platinum lead bismuth iodide (PtPbBi₆I₁₂) [R-3], Cl-on-I substitution (2-fold site), 1 in 24 by r2SCAN+D3(BJ) -> lattice constant a 15.97 Å, lattice parameter c 11.03 Å, mean dopant–neighbour distance over the 2 closest atoms 2.771 Å, relative change in volume per atom -0.662 %
intermetallic WPt₂ [Cmcm] by MVS -> DOS within ~0.2 eV of EF 0.400 states/eV per atom
intermetallic RuIrCo [I4mm], Pd-on-Ru substitution, 1 in 9 by PBEsol+DMFT -> maximum dynamically screened moment of a d shell in the paramagnetic state 0.586 Bohr magnetons, max. instantaneous d moment 1.612 Bohr magnetons
DyPd2In [Fm-3m] by PBEsol+U -> mean atomic volume 19.0 Å3/atom [lab value: volume 18.97 Å³/atom (diffraction)]
sodium silver thallium selenide (NaAg₂TlSe₂) [P-3m1], (11-20) face, 8.9 Å film by PBEsol -> E_vac − E_CBM 3.77 eV
ordered In₀.₁₂₅Ga₀.₈₇₅N [Pm] by HSE06 -> calculated widest DOS gap near the Fermi level EF 2.576 eV, calculated energy gap between occupied and unoccupied states 2.576 eV
Pd8AuIn2 [C2/m], (001) surface, 6.0 Å film by r2SCAN+SOC -> DOS within ~0.2 eV of EF 0.718 states/eV per atom
elemental chromium [Pm-3n], substitutional Ti atom (14-fold site), 1 in 32 by r2SCAN -> DOS within ~0.4 eV of EF 0.714 states/eV per atom